Simulation summary

Cs2CaH4 in I4/mmm was studied in hybrid DFT (HSE06), where its theoretical minimum direct energy gap equals 4.10 eV, its density equals 3.12 g/cm^3 and its decomposition energy (negative if stable) equals -5 meV/atom. Within hybrid DFT (HSE06), Bi₂MnFeO₆ in P1 is found to have a theoretical minimum direct energy gap of 2.70 eV, a density of 8.19 g/cm^3 and a decomposition energy (negative if stable) of 41 meV/atom. BaAgTiTaO6 in F-43m was studied in hybrid DFT (HSE06), where its theoretical minimum direct energy gap equals 3.19 eV, its theoretical Eg (with SOC) equals 3.04 eV, its density equals 7.59 g/cm^3 and its decomposition energy (negative if stable) equals 73 meV/atom. Within hybrid DFT (HSE06), fergusonite lutetium niobate is found to have a theoretical minimum direct energy gap of 5.32 eV. CsCuPTe₂Se in P2₁/c was studied in hybrid DFT (HSE06), where its theoretical minimum direct energy gap equals 2.02 eV and its theoretical Eg (with SOC) equals 1.83 eV. K2NaSb in F-43m was studied in hybrid DFT (HSE06), where its theoretical minimum direct energy gap equals 1.44 eV. Within r²SCAN+rVV10, CaSnTe2 in C2/c is found to have a theoretical minimum direct energy gap of 1.60 eV. Li₇Sr₃Mg₃O₃F₁₃ in P4/nmm was studied in DFT (r2SCAN), where its theoretical minimum direct energy gap equals 4.02 eV. Within DFT (r2SCAN), ZnAlAsSe in R3m is found to have a theoretical minimum direct energy gap of 2.00 eV. When SnTe (Fm-3m) is measured, the band gap is 0.2 eV. Within hybrid DFT (HSE06), rhombohedral tin(II) telluride is found to have a theoretical minimum direct energy gap of 0.34 eV. Within HSE06+D3, InGaAl₃BiSb₄ in R3m is found to have a theoretical minimum direct energy gap of 0.84 eV, a density of 5.40 g/cm^3 and a decomposition energy (negative if stable) of 41 meV/atom. YIrSeS₂ in Pnma was studied in HSE06+D3, where its theoretical minimum direct energy gap equals 1.89 eV, its theoretical Eg (with SOC) equals 1.81 eV, its density equals 7.80 g/cm^3 and its decomposition energy (negative if stable) equals 31 meV/atom. Within hybrid DFT (HSE06), BeNb₂O₄ in P6₃/mmc is found to have a theoretical minimum direct energy gap of 2.50 eV. Ba₂SnWO₆ in R-3 was studied in DFT (r2SCAN), where its theoretical minimum direct energy gap equals 1.27 eV. Ru₂OCl₆ in C2/m was studied in HSE06+D3, where its theoretical minimum direct energy gap equals 1.24 eV, its density equals 3.82 g/cm^3 and its decomposition energy (negative if stable) equals 73 meV/atom. BiAuO2 in C2/c was studied in DFT (r2SCAN), where its theoretical minimum direct energy gap equals 1.82 eV. Within hybrid DFT (HSE06), Li₃HfTa₂Ir₃Ga₂Si in Imm2 is found to have a theoretical minimum direct energy gap of 2.23 eV and a density of 12.61 g/cm^3. Within hybrid DFT (HSE06), BaSrMg₄BiAs₃ in C2/m is found to have a theoretical minimum direct energy gap of 1.30 eV. Within hybrid DFT (HSE06), Lu3B5O12 in Pmna is found to have a theoretical minimum direct energy gap of 7.24 eV and a theoretical Eg (with SOC) of 7.17 eV. As measured, La3TaO7 (orthorhombic weberite, Cmcm) has a band gap of 4.6 eV. Within hybrid DFT (HSE06), La3TaO7 in Pnma is found to have a theoretical minimum direct energy gap of 5.11 eV. PaCoSn in F-43m was studied in hybrid DFT (HSE06), where its theoretical minimum direct energy gap equals 1.41 eV. Within hybrid DFT (HSE06), CaYbCdSb2 in Cmc21 is found to have a theoretical minimum direct energy gap of 0.91 eV. Measurements on ThNF (R-3m) find a band gap of 3.0 eV (approximate experimental value). ThNF in R-3m was studied in hybrid DFT (HSE06), where its theoretical minimum direct energy gap equals 3.29 eV. CaTa₂O₄ in Pnnm was studied in hybrid DFT (HSE06), where its theoretical minimum direct energy gap equals 2.03 eV, its theoretical Eg (with SOC) equals 1.91 eV, its density equals 8.89 g/cm^3 and its decomposition energy (negative if stable) equals 84 meV/atom. Within hybrid DFT (HSE06), K₂InGaSn₄ in Cc is found to have a theoretical minimum direct energy gap of 1.19 eV. Measurements on Zn3As2 (I41/acd) find a band gap of 1.0 eV. Zn₃As₂ (zinc arsenide) in I4₁/acd was studied in hybrid DFT (HSE06), where its theoretical minimum direct energy gap equals 1.00 eV. SrTa₂N₄ in P6₃ was studied in hybrid DFT (HSE06), where its theoretical minimum direct energy gap equals 3.84 eV, its density equals 6.91 g/cm^3 and its decomposition energy (negative if stable) equals 13 meV/atom. PtSe in P42/m was studied in hybrid DFT (HSE06), where its theoretical minimum direct energy gap equals 1.17 eV. Within hybrid DFT (HSE06), Ag₂InGaTe₂Se₂ in C2 is found to have a theoretical minimum direct energy gap of 1.12 eV. Within hybrid DFT (HSE06), CoCrWO₆ in P312 is found to have a theoretical minimum direct energy gap of 2.42 eV. Within hybrid DFT (HSE06), KZr₂Ni₂BiSb₂ in P3m1 is found to have a theoretical minimum direct energy gap of 1.01 eV. Within hybrid DFT (HSE06), Sc₂PtAuSnSb in Pmm2 is found to have a theoretical minimum direct energy gap of 0.49 eV and a density of 9.13 g/cm^3.